{"formula": "L12 Fe3Pt", "lab value": "a = 3.727 Å", "xc": "PBEsol", "theoretical density [g/cm^3]": 12.17, "avg. NN distance r_NN [Å]": 2.596, "a-axis length [Å]": 3.672, "Pt-site bond length averaged over the 8 nearest neighbours [Å]": 2.596}